Calculated properties

tetragonal CdCuTeF [P4/nmm] by PET-MAD-S 1.6 (machine-learned potential) -> average volume per atom 18.3 Å³/atom
orthorhombic Sn2H3Br [Cmcm] by r2SCAN+rVV10 -> average volume per atom 18.1 Å³/atom
orthorhombic YPd [Cmcm], -2.4% strain applied along the [010] axis by MEAM (force field) -> average volume per atom 21.4 Å³/atom
cubic BaFeO3 [Pm-3m] by LDA -> average volume per atom 11.5 Å³/atom [measured: BaFeO3 (R3m): volume = 13.08 Å³/atom (293 K, diffraction)]
brookite titania [Pbca] by r²SCAN -> average volume per atom 10.7 Å³/atom [measured: volume = 10.72 Å³/atom (diffraction)]
monoclinic germanium ditelluride (GeTe2) [P21/c], at a pressure of 6 GPa by rVV10 -> average volume per atom 27.9 Å³/atom
hexagonal Ti6ZnAs2 [P-62m] by AM05 -> average volume per atom 15.6 Å³/atom
Co2NiGe2 [R3m] by PET-OMat-S (machine-learned potential) -> average volume per atom 12.2 Å³/atom
tetragonal RuSn2 [I4/mcm], (100) biaxial strain, ε = +1.6% by HSE -> average volume per atom 19.7 Å³/atom [measured: unstrained RuSn2 (I4/mcm): volume = 19.37 Å³/atom (diffraction)]
tetragonal AgCu2AsTe4 [I-42m] by r2SCAN+SOC -> average volume per atom 28.1 Å³/atom
tetragonal ordered RbCaP0.5As0.5 [P4mm] by r²SCAN -> average volume per atom 34.1 Å³/atom
cubic BaAg5 [F-43m] by r2SCAN-L -> average volume per atom 22.4 Å³/atom [measured: BaAg5 (P6/mmm): volume = 22.42 Å³/atom (diffraction)]